Simulation summary

Nd$_3$Cu$_4$Sn$_4$ (space group Immm, No. 71) by r2SCAN meta-GGA => D$_{calc}$ 8.05 g/cm³, energy relative to competing phases -20 meV per atom, N(E$_F$) 0.21 per eV per atom
Bi$_2$MnScO$_6$ (space group C2/c, No. 15) by HSE06 hybrid DFT => net magnetic moment μ 0.00 μB/atom
AuBi$_2$ (space group C2/c, No. 15) by r2SCAN meta-GGA => bulk modulus B 46 GPa
B8 AlP, temperature: 300 by PET-OMAD, anharmonic (SCPH), on a structure that the potential relaxed and DFT didn't => lowest static phonon frequency in the supercell at 300 K (SCPH, machine-learned potential) 45 1/cm, lowest static phonon frequency among unit-cell-doubling modes at 300 K from SCPH using a machine-learning interatomic potential 97 1/cm, anharmonicity measure σ including zero-point motion at 300 K from SCPH with a machine-learned potential 0.28, F$_{vib}$(300 K, SCPH, MLIP) 12.2 meV per atom, minimum T with no imaginary phonon modes (SCPH + MLIP) 0.0 K, σ^A (300 K, SCPH, MLIP, no zero-point motion) 0.27
Sr3Zr2O7 (space group I4/mmm) by a search for surface states (r2SCAN) => theoretical band gap narrowing due to unoccupied surface states 0.08 eV, theoretical energy by which filled surface states extend into the bandgap 0.00 eV, theoretical energy range of the band gap covered by surface states 0.08 eV
KGd(CO$_3$)$_2$ (space group Pmc2$_1$, No. 26) by an estimate of Ce³⁺'s light (PBEsol ΔSCF and a learned potential's force constants, scaled to measurement) => estimated E$_{em}$ (Ce³⁺, 5d→4f) 3.33 eV
Ca16Al24Cr3TeO64 (space group I-4) by r2SCAN meta-GGA => net magnetic moment μ 0.00 μB/atom
VMo3 (space group Fm-3m) by DFT (PBEsol) => formation enthalpy -0.10 eV/atom
Cr$_3$Rh$_7$ (space group C2/m, No. 12), neutral vacancy on the Rh sublattice, Rh-rich conditions by r2SCAN meta-GGA => defect formation enthalpy ΔH$_f$ 2.16 eV
zinc-blende GaAs (space group F-43m) by r2SCAN+rVV10 => elongation of the Wulff polyhedron 1, flatness of the crystal's equilibrium form 1, Wulff area fraction of the main facet family 94 %, mean surface energy of the equilibrium morphology 0.871 J m⁻², ΔE$_f$ (5 nm particle) -0.281 eV/atom, degree of sphericity of the equilibrium crystal habit 0.92; vs lab value: surface energy 0.86 J/m² (zinc-blende, (110) face)
PdB$_{12}$S$_{11}$O$_{54}$ (space group P1, No. 1) by r2SCAN+rVV10 => net magnetic moment μ 0.03 μB/atom
Ce$_3$AlN (space group Pm$\bar{3}$m, No. 221) by DFT (PBEsol) => formation enthalpy -0.73 eV/atom
GaZr4N3 (space group P63/mmc) by r2SCAN+rVV10 => bulk modulus B 198 GPa
LiAl$_3$As$_2$Te$_2$ (space group P$\bar{4}$m2, No. 115) by HSE06 hybrid DFT => theoretical minimum vertical gap between the valence and conduction bands 2.13 eV, bandgap calculated with spin–orbit coupling (SOC) 1.96 eV
Sr$_3$Bi$_2$O (space group Cmcm, No. 63), (1 3 0) surface by r2SCAN meta-GGA => γ$_{surf}$ 0.47 J m⁻²
Zr$_4$TaN$_4$ (space group I4/m, No. 87) by r2SCAN meta-GGA => D$_{calc}$ 8.58 g/cm³, energy relative to competing phases 73 meV per atom, crystal binding energy relative to isolated atoms 7.21 eV/atom, N(E$_F$) 0.28 per eV per atom